Computed values

- MgGeO2 (Pnma), (001) surface, 10.1 Å film: SCAN calculated direct band gap 2.230 eV
- t-ZrO₂, (1 0 0) slab, 7.2 Å slab: PBEsol calculated direct band gap 3.493 eV [measured: ZrO2 (tetragonal, P42/nmc): smallest direct gap 5.87 eV (film, nanostructure, 5 nm layers in Al2O3 nanolaminate, Al2O3 absorption subtracted, optical transmission and reflection)]
- MgZnSe₂ (R3m): HSE06@PBE calculated direct band gap 2.804 eV
- In₃P₂As (P3m1), (112̄0) slab, 6.4 Å slab: PBE calculated direct band gap 0.940 eV
- Mo₂S₃Se (P2/m): HSE06@PBE calculated direct band gap 1.749 eV
- wurtzite BP (P6₃mc), (101̄0) slab, 13.8 Å slab: r²SCAN calculated direct band gap 1.637 eV [measured: BP (F-43m): smallest direct gap 4.25 eV (film, photo- and electroreflectance)]
- Si2CN4 (Aea2), (100) surface, 13.8 Å film: r²SCAN calculated direct band gap 4.245 eV
- ScInAl₂N₄ (P3m1), (112̄0) slab, 8.3 Å slab: LDA calculated direct band gap 1.403 eV
- Al₂CTe (R3m), (112̄0) slab, 10.8 Å slab: PBE calculated direct band gap 0.647 eV
- SrZrO₃ (Pnma), (0 0 1) slab, 11.7 Å slab: PBE calculated direct band gap 3.766 eV
- CsCNS (Pnma): PBE0@PBE calculated direct band gap 6.165 eV
- MoO₃-II (P2₁/m): HSE06@PBE calculated direct band gap 4.281 eV [measured: MoO3 (orthorhombic alpha-MoO3, Pnma): smallest direct gap 3.2 eV (nanostructure, diffuse reflectance spectroscopy)]
- cubic GaP, (1 1 0) slab, 5.8 Å slab: PBEsol calculated direct band gap 0.793 eV [measured: bulk GaP (F-43m): smallest direct gap 2.9 eV (300 K)]
- rock-salt LiH, (1 1 0) slab, 18.3 Å slab: LAK calculated direct band gap 3.831 eV
- WMoSe₄ (Cm): r2SCAN+D3(BJ) calculated direct band gap 1.467 eV [measured: WMoSe4 (alloy, P63/mmc): smallest direct gap 1.56 eV (optical absorption at room temperature)]
- GeSc₂Se₂Te₂ (Imm2), (1 0 0) slab, 14.0 Å slab: PBEsol calculated direct band gap 0.566 eV
- Ge₂SeTe (P2₁/m), 2D sheet, 2L: HSE06@PBE (remark: doubtful: the cells may differ in a second way, such as a distortion that only some of them made, so their differences needn't come from the stated change) calculated direct band gap 0.733 eV
- In₅GaSe₄S₂ (Cm), 2D sheet, number of layers: 1: GLLB-SC calculated direct band gap 2.865 eV
- Mg₂AsCl (R3m), (112̄0) slab, 4.4 Å slab: RPBE calculated direct band gap 2.176 eV
- tetragonal SnF₂: LDA calculated direct band gap 3.676 eV
- iridarsenite (IrAs₂) (P2₁/c): HSE06@PBE calculated direct band gap 1.550 eV
- NaNbO3 (R3c): HSE06@PBE calculated direct band gap 4.575 eV [measured: NaNbO3 (Pbcm): smallest direct gap 4.45 eV (295 K, spectroscopic ellipsometry)]
- paralaurionite (HPbOCl): PBE0@PBE calculated direct band gap 4.458 eV
- β-Si₃N₄: RPBE calculated direct band gap 4.464 eV [measured: Si3N4 (Fd-3m): band gap 5.05 eV]